crystal & space group & case & theory & remark & result & experiment \\
\hline
Ge1 N2 Zn1 & R3m & substitutional C on the N site (C$_{\mathrm{N}}$) (next to 3 Ge and 1 Zn), 1/14 substitution & PBE+D3 & - & calculated widest gap near the Fermi level 0.217 eV; calculated gap between filled and empty levels 0.000 eV & undoped Ge1 N2 Zn1 (orthorhombic, Pna21): band gap 3.3 eV \\
(11-20)-oriented Ga2 N1 P1 surface & R3m & thickness t = 7.0 Å & r2SCAN+rVV10 & doubtful: it includes the strain energy of another functional's geometry & surface energy 0.7 J/m² & - \\
Ir3 Ni3 Pd2 Si8 & Cm & - & RPBE & doubtful: it includes the strain energy of another functional's geometry & formation energy -0.5 eV per atom & - \\
(1 1 0)-oriented α-WSi$_2$ surface & - & thickness t = 13.6 Å & GGA-PBE & - & density of states within about 0.2 eV of the Fermi level 0.444 states/eV per atom & - \\
HfZrFe4 & P-6m2 & - & PET-OMat-S (machine-learned potential) & - & volume 14 Å³ per atom & - \\
Br2 Pb1 & P6$_3$mc & neutral Pb vacancy (V$_{\mathrm{Pb}}$), Br-rich limit, 24-atom supercell & DFT-LDA & - & formation energy 0.4 eV & - \\
AlIn3O6 & R3 & - & GGA-PBE & - & bulk modulus 163 GPa & - \\
Ag1 Pd2 Sn2 & P3m1 & - & GGA-PBEsol & - & elastic constant C33 183.9 GPa; elastic constant C44 29.66 GPa; Poisson's ratio (Hill average) 0.368; longitudinal speed of sound in a polycrystal 4.108 km/s; transverse speed of sound in a polycrystal 1.879 km/s; elastic Debye temperature 236.0 K & - \\
Cd2 Mg1 Te5 Zn2 & Cm & - & GGA-PBEsol & - & lattice constant a 7.714 Å; lattice constant b 4.454 Å; lattice constant c 18.49 Å & - \\
Co1 Fe7 & Im-3m & substitutional Pt on the Co site (Pt$_{\mathrm{Co}}$), 1/4 substitution & GGA-PBE & - & density of states within about 0.4 eV of the Fermi level 0.919 states/eV per atom; spin polarisation near the Fermi level 11.01 %; net spin moment of the cell 67.53 μB; largest spin moment on one atom 2.290 μB & - \\
AlIn5As6 & Cm & (010) surface, 12.8 Å film & PET-OMAD-S (machine-learned potential) & - & surface energy 0.5 J/m² & - \\
monoclinic InSe & C2/m & 2D form, 3-layer & PBE+D3(BJ) & - & hole mass (harmonic mean over directions) 0.823 m_e & - \\
Hf1 N1 & P6$_3$/mmc & substitutional Zr on the Hf site (Zr$_{\mathrm{Hf}}$), -3% equibiaxial strain parallel to (0001), Zr doping level 25% & GGA-PBE & - & lattice constant a 3.056 Å; lattice constant c 5.549 Å; mean distance from the doped site to its 6 nearest neighbours 2.266 Å; change in volume per atom 0.448 % & - \\
wakefieldite (YVO$_4$) & - & (1 1 0) surface, thickness t = 5.0 Å & RPBE & - & ionization energy 7.4 eV & - \\
Sn4SiGe5 & R3m & - & rev-vdW-DF2 & - & elastic constant C33 91.44 GPa; elastic constant C44 25.28 GPa; Poisson's ratio (Hill average) 0.250; Vickers hardness (empirical estimate) 4.059 GPa & - \\
Ga3 In1 N4 & P6$_3$mc & neutral Ga interstitial (Ga$_{\mathrm{i}}$), 48-atom simulation cell & GGA-PBEsol & - & calculated widest gap near the Fermi level 1.063 eV; calculated gap between filled and empty levels 0.000 eV & Ga3 In1 N4 (alloy, P63mc): band gap 2.55 eV (film, 105 nm, 295 K, optical transmission) \\
(1 0 0)-oriented C1 Ge3 Si2 surface & Imm2 & thickness t = 7.3 Å & DFT-LDA & - & work function 5.0 eV & - \\
(0 0 1)-oriented Hf1 O3 Pb1 surface & Pnma & thickness t = 8.7 Å & GGA-PBEsol & - & ionization energy 5.4 eV & - \\
Al5 As6 Ga1 & Pmm2 & - & DFT-LDA & doubtful: it includes the strain energy of another functional's geometry & formation energy -0.4 eV per atom & - \\
(1 0 0)-oriented Al1 Ga1 P2 surface & Pmn2$_1$ & thickness t = 3.8 Å & HSE06@PBE & - & electron affinity 3.5 eV & - \\
ZnS & - & (10-10) film, about 10 Å thick, with Se for the outermost S & HSE06@PBE & - & calculated band gap 2.8 eV & - \\
La3GaBr3 & Pm-3m & - & PET-OMAD-S (machine-learned potential) & - & volume 32 Å³ per atom & volume 32.03 Å³/atom (diffraction) \\
Ga1 In3 N4 & P3m1 & neutral Ga interstitial (Ga$_{\mathrm{i}}$), 32-atom cell, chemical potentials of the pure elements & GGA-PBE & - & formation energy 4.6 eV & - \\
C3 Mo2 W1 & P-6m2 & substitutional vanadium on the Mo site, 1/8 substitution & GGA-PBEsol & - & density of states within about 0.4 eV of the Fermi level 0.261 states/eV per atom & - \\